DFT results

HSE06+D3 gives InAl4BiSb4 [R3m] a calculated least direct gap of 0.95 eV, a density of 5.15 g/cm³ and an energy above competing phases of 42 meV/atom.
DFT-r2SCAN gives LiGaAl2O5 [Ima2] a calculated least direct gap of 4.15 eV.
DFT-HSE06 predicts that Sc2CF2 [P-3m1] has a calculated least direct gap of 2.37 eV.
HSE06+D3 gives SnSbSe2F [P21/m] a calculated least direct gap of 1.76 eV and a density of 5.72 g/cm³.
DFT-HSE06 gives HgCd3GeTe6 [Cc] a calculated least direct gap of 0.67 eV, a calculated band gap with spin-orbit coupling of 0.48 eV, a density of 6.15 g/cm³ and an energy above competing phases of 46 meV/atom.
DFT-HSE06 predicts that Ba3Al6Si2O16 [C2] has a calculated least direct gap of 6.10 eV and a calculated band gap with spin-orbit coupling of 5.96 eV.
r2SCAN+U predicts that TiOTe [P213] has a calculated least direct gap of 1.07 eV.
DFT-HSE06 gives AgZn2BO4 [I-42m] a calculated least direct gap of 3.06 eV, a density of 6.22 g/cm³ and an energy above competing phases of 59 meV/atom.
r2SCAN+U gives V5O6 [P-1] a calculated least direct gap of 0.45 eV.
DFT-HSE06 gives In2WN4 [Fd-3m] a calculated least direct gap of 3.17 eV.
DFT-HSE06 gives CoGaO3 [C2/m] a calculated least direct gap of 3.61 eV and a calculated band gap with spin-orbit coupling of 3.51 eV.
DFT-HSE06 gives TaNb3O6 [R-3] a calculated least direct gap of 1.10 eV, a calculated band gap with spin-orbit coupling of 1.01 eV, a density of 6.81 g/cm³ and an energy above competing phases of -26 meV/atom.
Measurements on SrPd3O4 (Pm-3n) find a band gap of 0.22 eV (cubic NaPt3O4-type, ceramic, transport measurements). DFT-HSE06 predicts that SrPd3O4 [Pm-3n] has a calculated least direct gap of 0.32 eV, a density of 7.94 g/cm³ and an energy above competing phases of -47 meV/atom.
DFT-HSE06 gives CuAgAsP3 [P21/c] a calculated least direct gap of 0.98 eV.
Experiment gives CdS (P63mc) a band gap of 2.5 eV (wurtzite) and a density of 4.9 g/cm³ (greenockite, 298 K, specific gravity). HSE06+D3 predicts that wurtzite cadmium(II) sulfide has a calculated least direct gap of 2.28 eV, a density of 4.89 g/cm³ and an energy above competing phases of -379 meV/atom.
DFT-HSE06 gives C18H5 [P2/m] a calculated least direct gap of 0.92 eV.
DFT-HSE06 gives BeAlF5 [C2/c] a calculated least direct gap of 10.72 eV.
DFT-HSE06 gives Te4S [C2] a calculated least direct gap of 1.14 eV.
DFT-HSE06 gives Sr3BN3 [P4/mmm] a calculated least direct gap of 1.34 eV.
As measured, WO3 (P21/c) has a smallest direct gap of 3.5 eV (direct optical gap, photoelectrochemical) and a density of 7.16 g/cm³. DFT-HSE06 gives tungstic oxide (WO3) [P63cm] a calculated least direct gap of 3.49 eV, a density of 6.41 g/cm³ and an energy above competing phases of 9 meV/atom.
Measurements on LiInTe2 (tetragonal, I-42d) find a band gap of 1.5 eV (direct). DFT-HSE06 gives lithium indium telluride (LiInTe2) [P-4m2] a calculated least direct gap of 1.69 eV.
r2SCAN+U gives Ni4TaNb3Sb4O24 [P2] a calculated least direct gap of 2.77 eV.
DFT-HSE06 predicts that LiAlSiTe4 [Pm] has a calculated least direct gap of 0.75 eV.
DFT-HSE06 predicts that CrTiNbO6 [P-421m] has a calculated least direct gap of 3.44 eV.
r2SCAN+rVV10 gives lithium niobite (LiNbO2) a calculated least direct gap of 1.85 eV.
DFT-HSE06 gives SbNOF6 [P21] a calculated least direct gap of 5.11 eV.
DFT-HSE06 predicts that YTa3O6 [P-62m] has a calculated least direct gap of 2.59 eV.
DFT-HSE06 predicts that scheelite zirconium germanate has a calculated least direct gap of 5.98 eV, a calculated band gap with spin-orbit coupling of 5.82 eV, a density of 6.07 g/cm³ and an energy above competing phases of -15 meV/atom.
DFT-r2SCAN gives ZrW2N4 [Cc] a calculated least direct gap of 1.12 eV.
DFT-r2SCAN predicts that Al2SiCN2 [Cmc21] has a calculated least direct gap of 4.31 eV.
r2SCANh predicts that MgZnIn4Ge2N8 [P1] has a calculated least direct gap of 1.73 eV, a calculated band gap with spin-orbit coupling of 1.73 eV, a density of 6.28 g/cm³ and an energy above competing phases of 15 meV/atom.
r2SCAN+rVV10 gives Al2SiAs2Se2 [P-42m] a calculated least direct gap of 1.26 eV.